Simulation summary

With GGA-PBE, we obtain for cinnabar HgTe (space group P3121) a theoretical band gap of 0.59 eV. As measured, HgTe (F-43m) has a band gap of 0.0 eV (300 K).

Calculations on MgCd4HgSe6 (space group Cm) with LAK yield a theoretical band gap of 1.29 eV.

Calculations on the (11-20) surface of CoNi (space group R-3m) (7.3 Å film) with DFT-LDA yield a theoretical band gap of 0.00 eV.

With r²SCAN, we obtain for a sheet of Hf3S3Te2Se (space group P31m) (2 layers) a theoretical band gap of 0.29 eV.

With mBJ, we obtain for ordered InSb0.5As0.5 (space group P-4m2) a theoretical band gap of 0.24 eV. Experimentally, InSb0.5As0.5 (alloy, zinc blende, F-43m) has a band gap of 0.11 eV (film, 5 K, magneto-infrared transmission).

Calculations on the (010) surface of AgAlSSe (space group Cc) (4.2 Å film) with HSE03 yield a theoretical band gap of 3.48 eV.

With r²SCAN, we obtain for the (0001) facet of beta-moly disilicide (space group P6222) (10.9 Å slab) a theoretical band gap of 0.00 eV.

With DFT-LDA, we obtain for Ge3Si3N8 (space group Pm) a theoretical band gap of 3.84 eV.

With HSEsol, we obtain for an atomically thin sheet of titanium trisulphide (space group P21/m) (1-layer slab) a theoretical band gap of 1.10 eV. When bulk TiS3 (P21/m) is measured, the band gap is 1.0 eV.

Calculations on GaAlO3 (space group R3c) with GGA-PBE yield a theoretical band gap of 3.61 eV. In the lab, GaAlO3 (alloy, R-3c) shows a band gap of 6.45 eV (film, XPS energy-loss onset).

Calculations on a thin (11-20)-oriented layer of ordered Sc0.5In0.5N (around 7 angstroms thick, outermost scandium swapped out for aluminum) with GGA-PBEsol yield a theoretical band gap of 1.40 eV.

With HSE, we obtain for an atomically thin sheet of α-germanium(II) sulfide (2 monolayers) a theoretical band gap of 2.30 eV. Experimentally, GeS (Pnma) has a band gap of 1.6 eV (nanostructure, 60 layers, absorption edge).

With GGA-PBE, we obtain for the (100) surface of LaAlO3 (space group I4/mcm) (8.1 Å film) a theoretical band gap of 3.69 eV. As measured, bulk LaAlO3 (perovskite, R-3c) has a band gap of 5.6 eV.

Calculations on the (100) facet of Ga2AlAs2Sb (space group Pmn21) (6.2 Å slab) with HSE06@PBE yield a theoretical band gap of 0.67 eV.

Calculations on the (0001) facet of low quartz (silicon(IV) oxide) (5.5 Å slab) with HSE06@PBE yield a theoretical band gap of 5.31 eV. Experiment gives bulk SiO2 (quartz, P3121) a band gap of 9.0 eV (approximate).

With PBE0@PBE, we obtain for the (100) facet of ordered InSe0.5S0.5 (space group Pmn21) (4.1 Å slab) a theoretical band gap of 2.48 eV.

Calculations on the (110) facet of TiCo (space group Pm-3m) (16.6 Å slab) with DFT-LDA yield a theoretical band gap of 0.00 eV. In the lab, bulk TiCo (Pm-3m) shows a band gap of 0 eV (a metal, no gap).

Calculations on the (10-10) facet of ordered CuGa0.5Al0.5O2 (space group P-3m1) (12.6 Å slab) with HSE03 yield a theoretical band gap of 2.10 eV. Measurements on bulk CuGa0.5Al0.5O2 (alloy, R-3m) find a band gap of 2.84 eV (optical absorption).

Calculations on a thin (001)-oriented layer of manganese monophosphide (roughly 9 angstroms thick) with GGA-PBE yield a theoretical band gap of 0.00 eV.

Calculations on zinc-blende AlAs (space group F-43m) with B3LYP yield a theoretical band gap of 2.83 eV. In the lab, AlAs (F-43m) shows a band gap of 2.16 eV (298 K).

With LAK, we obtain for LaNi2Ge2 (space group Fmmm) a theoretical band gap of 0.00 eV. Experimentally, LaNi2Ge2 (I4/mmm) has a band gap of 0 eV (a metal, no gap).

Calculations on ordered Hf0.5Zr0.5O2 (space group Pc) with HSE06@PBE yield a theoretical band gap of 5.97 eV.

Calculations on Hg3SeTe2 (space group P3m1) with HSE yield a theoretical band gap of 0.00 eV.

Calculations on a sheet of Bi2Te2Se (space group R-3m) (1 layer) with HSE yield a theoretical band gap of 1.39 eV. Experimentally, Bi2Te2Se (R-3m) has a band gap of 0.3 eV (n-type).